Calculated properties

crystal, space group, case, theory, remark, result, experiment
rubidium hexafluoroplumbate, P-3m1, -, r²SCAN+rVV10, -, volume 16.9 Å³ per atom, -
LiBaAlF6, P-31c, -, DD-r²SCANH with spin-orbit coupling, -, excess of the least direct gap over the band gap by DD-r2SCANH 0.00 eV, -
Mn2Zn4As2Te3, I-4m2, -, HSE06, -, calculated band gap 1.36 eV, -
Fe7Pt, Im-3m, -, PBE, -, largest atomic moment 2.74 μB; magnetisation 2.23 T; size of the spin polarisation at Fermi level 37 %; lead of parallel spins over the best other order 148 meV per magnetic atom, -
titanium dioxide, I4/mmm, -, r²SCANh, -, formation energy -3.32 eV per atom, "TiO2 (rutile, P42/mnm): formation enthalpy -944 kJ/mol (298 K)"
Sr2Fe3As4, Ibam, -, r2SCAN, -, density 5.56 g/cm³; energy above competing phases 38 meV/atom; cohesive energy 3.88 eV/atom; states at Fermi level 0.21 per eV per atom, -
Sr2CaSnSe4, Cmmm, -, r2SCAN, -, density 4.64 g/cm³; energy above competing phases 48 meV/atom; cohesive energy 4.22 eV/atom, -
KY2CuS4, Cmcm, -, an optimally tuned hybrid with spin-orbit coupling, -, calculated band gap 2.57 eV, -
Sc3Al(BO3)4, R32, -, r2SCAN, -, net magnetic moment 0.00 μB per atom, -
Mn2V2O9, C2/m, -, r2SCAN, -, density 3.10 g/cm³; energy above competing phases 125 meV/atom; cohesive energy 5.32 eV/atom, -
alpha-manganese oxyhydroxide, -, -, r²SCAN+U+rVV10, -, net magnetic moment 0.00 μB per atom, -
CeB2C2, P4/mbm, -, r2SCAN, -, net magnetic moment 0.00 μB per atom, -
Eu2IrH6Cl, R-3m, -, PBE, -, largest atomic moment 6.69 μB; magnetisation 1.14 T; lead of parallel spins over the best other order 2 meV per magnetic atom, -
AgAlSiO4, R-3m, -, HSE06, -, calculated least direct gap 4.05 eV, -
RbBeAuS2, Cmme, -, HSEsol, -, volume 22.5 Å³ per atom, -
La2CuFeO6, P21/c, -, r²SCAN+U, -, largest atomic moment 3.76 μB; magnetisation 0.30 T; lead of parallel spins over the best other order 120 meV per magnetic atom, -
calcium magnesium oxide, R-3m, -, DD-r²SCANH, -, calculated band gap 7.69 eV, -
Bi2Ge2TeSe2S2, P-3m1, -, r²SCAN+D4, -, formation energy -0.26 eV per atom, -
Mg(OH)2·H2O, P1, -, vdW-DF-cx, -, volume 7.9 Å³ per atom, -
Na6(C2)(CN2)2, C2/m, -, HSE06, -, calculated least direct gap 4.82 eV, -
KCuGaF6, P-421m, -, r2SCAN, -, largest atomic moment 0.72 μB; magnetisation 0.00 T; lead of parallel spins over the best other order -118 meV per magnetic atom, -
Ti2MoCo9, R3m, -, r2SCAN, -, largest atomic moment 1.53 μB; magnetisation 0.63 T; size of the spin polarisation at Fermi level 42 %, -
CuGeI3, P3m1, -, HSE06, -, calculated least direct gap 1.46 eV, -
Bi2Mn3Se6, C222, -, r²SCAN+rVV10, -, density 5.90 g/cm³; energy above competing phases 103 meV/atom; cohesive energy 3.48 eV/atom, -
LiGaS2, P212121, -, HSE06, -, calculated least direct gap 3.99 eV, "LiGaS2 (orthorhombic Pna21): band gap 4.15 eV (single crystal, optical absorption)"
Sr2NiO3Cl, P4/nmm, -, r²SCAN+U, the magnetic order is undecided, net magnetic moment 0.14 μB per atom, -
MnIrBe2, Fm-3m, -, r2SCAN, -, formation energy -0.54 eV per atom, -
Tl3Bi2Se5, C2/m, -, r²SCAN+rVV10, -, net magnetic moment 0.00 μB per atom, -
AcMnC, P4/nmm, -, r2SCAN, -, volume 19.9 Å³ per atom, -
BaSrTh2O6, P21/m, compare: mixture, RPBE, -, volume in RPBE 18.34 Å³ per atom; formation energy in RPBE -3.201 eV per atom, -
ScAcS3, Pnma, -, r²SCAN+rVV10, -, formation energy -2.45 eV per atom, -
ReO3Cl, P21/c, -, r²SCAN+rVV10, -, density 5.02 g/cm³; energy above competing phases -1 meV/atom; cohesive energy 5.03 eV/atom, -